First-principles data

With MACE-MPA-0 (machine-learned potential), we obtain for ZrMoN₂ in P4/mmm a B_0 of 283 GPa.
Measurements on PbTe (Fm-3m) find a bulk modulus of 38.9 GPa (NaCl-type, 298 K, X-ray diffraction). Calculations on PbTe in Fm-3m with r2SCAN+rVV10 yield a B_0 of 45 GPa.
Calculations on PtS₂ in P-3m1 with MACE-MPA-0+D3(BJ) (machine-learned potential) (remark: doubtful: it relaxed to a cell whose proportions differ from the given one's by over 8%) yield a B_0 of 51 GPa.
Calculations on Al3Ni in Pm-3m with DFT (PBE) yield a B_0 of 112 GPa.
Calculations on CuTe in P6₃/mmc with DFT-LDA yield a B_0 of 93 GPa.
Measurements on WN (P-6m2) find a bulk modulus of 383 GPa. With DFT (PBE), we obtain for delta-WN in P-6m2 a B_0 of 375 GPa.
As measured, InSb (zincblende, F-43m) has a bulk modulus of 47 GPa. Calculations on wurtzite InSb in P63mc with DFT (PBE) yield a B_0 of 36 GPa.
With DFT (PBE), we obtain for ordered Hf₀.₅Zr₀.₅N in P4/mmm a B_0 of 258 GPa.
Calculations on CeB₅C in P4mm with MACE-MPA-0 (machine-learned potential) yield a B_0 of 214 GPa.
Experimentally, BaSnO3 (Pm-3m) has a bulk modulus of 145.87 GPa (cubic, ceramic, 298 K, about 95% dense, derived from measured E and G). With DFT-LDA, we obtain for cubic BaSnO₃ a B_0 of 164 GPa.
Calculations on CaHfPd₄P₄ in C2/m with MACE-MPA-0 (machine-learned potential) yield a B_0 of 106 GPa.
With PET-OMat-S+D3(BJ) (machine-learned potential), we obtain for ordered MoS₀.₂₅Se₀.₇₅Te in P3m1 a B_0 of 53 GPa.